DFT-PBEsol gives rutile HfO2 (P42/mnm) a lowest optical phonon frequency at Γ (imaginary shown as negative) of 92.14 cm⁻¹.
PET-OMAD-S (machine-learned potential) gives ZrSi5N8 (Pm) (remark: without LO-TO splitting) an ω$_{max}$(Γ) of 1081 cm⁻¹.
rev-vdW-DF2 predicts that Ge$_{2}$BiSbS$_{5}$ (R3m) (under uniaxial strain of +1.6% in the [0001] direction, other dimensions fixed) has an average distance from each atom to its closest neighbor of 2.645 Å, a shortest S nearest-neighbour distance of 2.528 Å and a maximum distance from S to its first-shell neighbors of 3.006 Å.
DFT-PBE predicts that Sb$_{2}$Ga$_{2}$P$_{3}$Cl$_{3}$ (Pmm2) has a DOS near E$_{F}$ (about ±0.2 eV) of 0.301 states/eV per atom.
DFT-PBE predicts that stannite-type Cu$_{2}$MnSnS$_{4}$ has a DOS near E$_{F}$ (about ±0.2 eV) of 0.121 states/eV per atom, a spin polarisation near the Fermi level of 18.48 % and a largest atomic spin magnetic moment of 3.951 μB. As measured, it has an ordered moment of 4.28 μB (single crystal, for Mn, 2 K, single-crystal neutron diffraction).
DFT-PBEsol predicts that KCdF$_{3}$ (Pm-3m) (at the lattice parameters of KZnF$_{3}$) has a polycrystalline shear modulus in the Voigt-Reuss-Hill approximation of 29.16 GPa, a Young's modulus E in the Hill approximation of 82.98 GPa, an elastic stiffness coefficient c$_{11}$ of 339.5 GPa, an elastic stiffness coefficient c$_{12}$ of 99.07 GPa and an elastic stiffness coefficient c$_{44}$ of 4.60 GPa.
MACE-MPA-0 (machine-learned potential) gives PdNi$_{3}$ (C2/m) (uniaxial strain ε = +1.6% along [001]) an atomic volume of 12 Å3/atom.
r2SCAN+rVV10 predicts that Ta$_{6}$ZrC$_{7}$ (Immm) has an atomic volume of 11 Å3/atom.
DFT-PBE gives Zn$_{2}$HfSnN$_{4}$ (Pc) (under uniaxial strain of +1.5% in the [010] direction, other dimensions fixed) an electron effective mass of 0.20 m_e.
PBE+D3(BJ) predicts that CuSbCl$_{2}$I$_{2}$ (P3m1) has an enthalpy of formation of -0.4 eV atom⁻¹.
PW91 gives MgS (P6$_{3}$mc) a calculated energy band gap of 3.3 eV.
vdW-DF-cx predicts that antifluorite Mg$_{2}$Ge has an enthalpy of formation of -0.3 eV atom⁻¹. Experiment gives it a formation enthalpy of -103 kJ/mol (least negative of the published measurements).